First-principles data

In2GaP3 (I-4m2) by PBEsol => bulk elastic modulus 72 GPa
Hf3Zr3AlGe (R-3) by SevenNet-l3i5 (machine-learned potential) => bulk elastic modulus 108 GPa
rutile-type CoF2, in the unit cell of MnF2 by SevenNet-l3i5 (machine-learned potential) => bulk elastic modulus 37 GPa; vs observed: unstrained CoF2 (P42/mnm): bulk modulus 108.7 GPa
IrWO5 (Amm2) by MACE-MPA-0 (machine-learned potential) => bulk elastic modulus 159 GPa